According to GGA-PBEsol, orthorhombic WTa₂Al₉ [Fmmm, orthorhombic] has a density of states N(E) averaged over approximately EF ± 0.4 eV of 0.280 states/eV per atom.

At the DFT-LDA level, tetragonal Ag₆InSn [P4/mmm, tetragonal] (under +3% of biaxial strain in the (001) plane) (remark: doubtful) shows a density of states N(E) averaged over approximately EF ± 0.4 eV of 0.264 states/eV per atom.

According to GGA-PBE, Hf2TiNb3N6 [P3m1] has a density of states N(E) averaged over approximately EF ± 0.4 eV of 0.326 states/eV per atom.

At the WC level, tetragonal Mn₃PtNi₈ [P4/mmm, tetragonal] shows a density of states N(E) averaged over approximately EF ± 0.4 eV of 1.032 states/eV per atom, a DOS spin polarization near EF of 5.72 % and a maximum spin magnetic moment on a single atom of 3.301 Bohr magnetons.

According to DFT-LDA, a Bi substitutional on Nb (Bi_{Nb}) in hexagonal NbWO₄ [P-6m2, hexagonal] (1 in 4) has a density of states N(E) averaged over approximately EF ± 0.4 eV of 0.073 states/eV per atom.

At the GGA-PBE level, Ag substituting for Cu in NiCuAl2 [P4/mmm] (25% Ag) shows a density of states N(E) averaged over approximately EF ± 0.4 eV of 0.246 states/eV per atom.

According to GGA-PBEsol, a neutral Ge-on-Pt antisite (Ge_{Pt}) (site 5 of 6) in monoclinic Pt₈Ge₃Si₅ [Cm, monoclinic] (32-atom cell) has a density of states N(E) averaged over approximately EF ± 0.4 eV of 0.289 states/eV per atom.

According to GGA-PBE, a neutral Co-on-Ga antisite (12-fold site) in YCoGa5 [P4/mmm] (28-atom cell) has a density of states N(E) averaged over approximately EF ± 0.4 eV of 0.420 states/eV per atom, a DOS spin polarization near EF of -11.28 %, a net magnetic moment of the simulation cell (spin only) of 1.135 Bohr magnetons and a maximum spin magnetic moment on a single atom of 1.193 Bohr magnetons.

According to GGA-PBE, a P substitutional on C (P_{C}) (next to 3 Hf and 3 Zr) in trigonal Hf₂ZrC₃ [P-3m1, trigonal] (1 in 12) has a density of states N(E) averaged over approximately EF ± 0.4 eV of 0.165 states/eV per atom.

At the RPBE level, a Se substitutional on O (Se_{O}) (next to 2 Nb and 1 W) in monoclinic Nb₂WVO₈ [P2/m, monoclinic] (1 in 16) shows a density of states N(E) averaged over approximately EF ± 0.4 eV of 0.491 states/eV per atom, a DOS spin polarization near EF of 33.41 %, a net magnetic moment of the simulation cell (spin only) of 4.179 Bohr magnetons and a maximum spin magnetic moment on a single atom of 1.514 Bohr magnetons.

According to r2SCAN meta-GGA, neutral B in an interstitial position (Bᵢ) in monoclinic Ti₂MoWH₂ [Cm, monoclinic] (24-atom cell) has a density of states N(E) averaged over approximately EF ± 0.4 eV of 0.496 states/eV per atom.

According to GGA-PBEsol, a neutral Ni-on-Al antisite (Ni_{Al}) in tetragonal RhNiAl₂ [P4/mmm, tetragonal] (32-atom cell) has a density of states N(E) averaged over approximately EF ± 0.4 eV of 0.449 states/eV per atom.

According to PW91, a Zn substitutional on Al (Zn_{Al}) in cubic Li₂AgAl [F-43m, cubic] (1 in 8) has a density of states N(E) averaged over approximately EF ± 0.4 eV of 0.337 states/eV per atom.

At the r2SCAN meta-GGA level, a Cu substitutional on Fe (Cu_{Fe}) in cubic Laves phase LuFe₂ (25% Cu) shows a density of states N(E) averaged over approximately EF ± 0.4 eV of 0.862 states/eV per atom, a DOS spin polarization near EF of -52.70 %, a net magnetic moment of the simulation cell (spin only) of 5.825 Bohr magnetons and a maximum spin magnetic moment on a single atom of 2.493 Bohr magnetons.

According to r2SCAN meta-GGA, a neutral Hf-on-Ti antisite in Hf3Ti2Ga3 [P63/mcm] (32-atom cell) has a density of states N(E) averaged over approximately EF ± 0.4 eV of 0.626 states/eV per atom and a DOS spin polarization near EF of -7.98 %.

At the r2SCAN meta-GGA level, a P substitutional on Ge (P_{Ge}) (site 2 of 3) in trigonal SnGe [P3m1, trigonal] (1 in 12) shows a density of states N(E) averaged over approximately EF ± 0.4 eV of 0.181 states/eV per atom.

According to GGA-PBEsol, rhombohedral Si₉C [R3m, rhombohedral] has a density of states N(E) averaged over approximately EF ± 0.4 eV of 0.084 states/eV per atom.

According to GGA-PBE, a Zn substitutional on In (Zn_{In}) in tetragonal Pt₅InP [P4/mmm, tetragonal] (1 in 4) has a density of states N(E) averaged over approximately EF ± 0.4 eV of 0.265 states/eV per atom.

According to WC, rhombohedral CoPd [R-3m, rhombohedral] has a density of states N(E) averaged over approximately EF ± 0.4 eV of 1.149 states/eV per atom, a DOS spin polarization near EF of -72.25 % and a maximum spin magnetic moment on a single atom of 1.869 Bohr magnetons. Measurements on CoPd (alloy, Fm-3m) find an ordered moment of 2 μB (for Co, neutron diffuse scattering).

At the GGA-PBEsol level, a neutral Nb-on-Al antisite (Nb_{Al}) in rhombohedral TiNbRu₄Al₂ [R-3m, rhombohedral] (32-atom cell) (remark: doubtful) shows a density of states N(E) averaged over approximately EF ± 0.4 eV of 0.300 states/eV per atom.

According to LAK, a neutral Sn vacancy (6-fold site) in Sn4As3 [R-3m] (28-atom cell) has a density of states N(E) averaged over approximately EF ± 0.4 eV of 0.311 states/eV per atom.

According to PW91, orthorhombic ZrTiN [Cmmm, orthorhombic] has a density of states N(E) averaged over approximately EF ± 0.4 eV of 0.568 states/eV per atom.

According to GGA-PBEsol, a neutral Al-on-Ru antisite (Al_{Ru}) in tetragonal Ru₂Al₃ [I4/mmm, tetragonal] (25-atom cell) has a density of states N(E) averaged over approximately EF ± 0.4 eV of 0.313 states/eV per atom.

According to GGA-PBE, an Al substitutional on Hg (Al_{Hg}) in hexagonal Mg₅Hg₃ [P6₃/mcm, hexagonal] (1 in 12) (remark: doubtful) has a density of states N(E) averaged over approximately EF ± 0.4 eV of 0.306 states/eV per atom.

At the WC level, a two-dimensional crystal of SbVTe₂Se₂ shows a density of states N(E) averaged over approximately EF ± 0.4 eV of 0.514 states/eV per atom, a DOS spin polarization near EF of 37.76 % and a maximum spin magnetic moment on a single atom of 1.125 Bohr magnetons.

According to PW91, a neutral Si vacancy (V_{Si}) (next to 3 Mo, 1 Ru and 4 Si) in orthorhombic RuMo₃Si₈ [Cmmm, orthorhombic] (24-atom cell) has a density of states N(E) averaged over approximately EF ± 0.4 eV of 0.428 states/eV per atom.

According to revTPSS, a neutral Te-on-Pt antisite (site 1 of 4) in Pt4Se5Te3 [P3m1] (36-atom cell) (remark: doubtful: the average over energy may be far from the value at the Fermi level itself, and can even change the other way) has a density of states N(E) averaged over approximately EF ± 0.4 eV of 0.333 states/eV per atom.

According to GGA-PBE, a neutral Ge vacancy (V_{Ge}) (site 7 of 7) in trigonal Ge₇C [P3m1, trigonal] (32-atom cell) (remark: doubtful) has a density of states N(E) averaged over approximately EF ± 0.4 eV of 0.224 states/eV per atom.

According to r2SCAN meta-GGA, Ta substituting for Nb in NbVN2 [P-6m2] (25% Ta) has a density of states N(E) averaged over approximately EF ± 0.4 eV of 0.168 states/eV per atom.

At the PBE+D3(BJ) level, a neutral Se-on-Ta antisite (Se_{Ta}) in trigonal WTaS₂Se₂ [P3m1, trigonal] (24-atom cell) shows a density of states N(E) averaged over approximately EF ± 0.4 eV of 0.185 states/eV per atom.

According to GGA-PBE, Ge substituting for As in ThCr2Si2-type BaRu2As2 [I4/mmm] (1 in 10) has a density of states N(E) averaged over approximately EF ± 0.4 eV of 0.420 states/eV per atom.

According to GGA-PBE, a neutral Ta vacancy (V_{Ta}) (next to 3 C and 1 N) in trigonal Ta₂CN [P3m1, trigonal] (36-atom cell) has a density of states N(E) averaged over approximately EF ± 0.4 eV of 0.509 states/eV per atom.